potassium iron titanium oxide KFeTiO4 in Pc | r2SCAN+U | largest atomic moment 3.76 μB | magnetisation 0.00 T | lead of parallel spins over the best other order -8.2 meV per magnetic atom
Y-Co-Ga compound Y2Co15Ga2 in R-3m | DFT (r2SCAN) | energy of formation -0.1 eV/atom
Mn2O5As in C2/c | r2SCAN+U (remark: the magnetic order is undecided) | largest atomic moment 4.20 μB | magnetisation 0.00 T | lead of parallel spins over the best other order -16.7 meV per magnetic atom
calcium manganese tungsten oxide Ca2MnWO6 in R3 | PBEsol+U+V (U and V by linear response) | largest moment of an atom by PBEsol+U+V 4.15 μB
BeB2Se4 in I-4 | DFT (r2SCAN) | energy of formation -0.4 eV/atom
iron osmium telluride FeOsTe4 in P2/m | DFT (r2SCAN) | volume 22 Å³/atom
Pd-Cu compound Pd2Cu in Immm | DFT (r2SCAN) | net moment 0.0 μB/atom
cesium iron tungsten oxide CsFeWO5 in C222_1 | DFT-PBE | volume 24 Å³/atom
PdCrCl6 in P2/c | r2SCAN+U+rVV10 | energy of formation -1.0 eV/atom
Li3In in Fm-3m | DFT (r2SCAN) | computed band gap 0.0 eV
TiIrGe in Pnma, no spin | DFT (r2SCAN) | volume 15 Å³/atom
BaTlGeH in P3m1 | hybrid DFT (HSE06) | net moment 0.0 μB/atom
MnB2O4 in C2/c, double counting: following, kelvin: 600 | PBEsol+DMFT at 600 K | magnetic ions' share of the states at the poorer edge of the gap by DMFT, taken as 0 if there is no gap or a wide band sets it 70 % | mean lasting moment of the Mn atoms by DMFT 4.9 μB
Cs3BO3 in P63/mmc | DFT-PBE | density 4.30 g/cm³ | energy above competing phases 24 meV/atom | cohesive energy 4.36 eV/atom
Ti-Nb-Ru compound Ti2NbRu in P4/nmm | DFT-PBEsol | energy of formation -0.4 eV/atom
cadmium arsenide Cd3As2 in Cmcm | r2SCAN+rVV10 | net moment 0.0 μB/atom
lithium copper scandium selenide LiCuSc2Se4 in C2/m | r2SCAN+rVV10 | net moment 0.0 μB/atom
rock-salt GaN in Fm-3m | r2SCANh | computed least direct gap 4.24 eV | density 7.49 g/cm³ | energy above competing phases 477 meV/atom; vs experiment: GaN (wurtzite, P63mc): band gap = 3.51 eV (2 K), density = 6.15 g/cm³ (300 K)
lithium cobalt manganese oxide LiCoMnO4 in Imma | DFT (r2SCAN) | computed least direct gap 1.33 eV
cesium gold tantalum sulfide Cs2AuTaS4 in C2 | an optimally tuned hybrid (PBE-based) | tuned share of exact exchange at short range 26.3 % | spread of the Wannier function that it's tuned on 2.61 Å²
potassium mercury cadmium phosphide K2HgCdP2 in Ibam | r2SCAN+rVV10 | density 4.93 g/cm³ | energy above competing phases 86 meV/atom | cohesive energy 2.20 eV/atom
gold iridium fluoride AuIrF6 in P-1 | DFT (r2SCAN) | net moment 0.2 μB/atom
manganese iron selenide Mn2Fe2Se5 in Cm | DFT (r2SCAN) | energy of formation -0.5 eV/atom
vanadium technetium oxide V2TcO5 in C2/c | r2SCAN+U (remark: the magnetic order is undecided) | net moment 0.0 μB/atom
silver bismuth telluride AgBiTe2 in P3m1 | r2SCAN+rVV10 | bulk modulus 49 GPa
L21 GaCoNi2 | DFT (r2SCAN) | net moment 0.0 μB/atom
MgLi2GeO4 in P2/c | hybrid DFT (HSE06) | computed least direct gap 6.36 eV; vs experiment: MgLi2GeO4 (orthorhombic Pmn2_1, Pmn21): band gap = 5.47 eV (powder, 300 K, diffuse reflectance spectroscopy)
CsHg4Cl5 in I4mm | r2SCAN+rVV10 | density 5.96 g/cm³ | cohesive energy 2.01 eV/atom
lithium copper arsenide Li2CuAs in P6_3/mmc | DFT (r2SCAN) | net moment 0.0 μB/atom
Cr2Ru2C in P-3m1, no spin | DFT (r2SCAN) | shear modulus 164 GPa | Young's modulus 417 GPa
RbDyZnTe3 in Cmcm | hybrid DFT (HSE06) (remark: 4f levels left out) | computed band gap 2.1 eV
sodium calcium gold silicide NaCaAu2Si2 in P-6m2, no spin | DFT (r2SCAN) | shear modulus 43 GPa | Young's modulus 110 GPa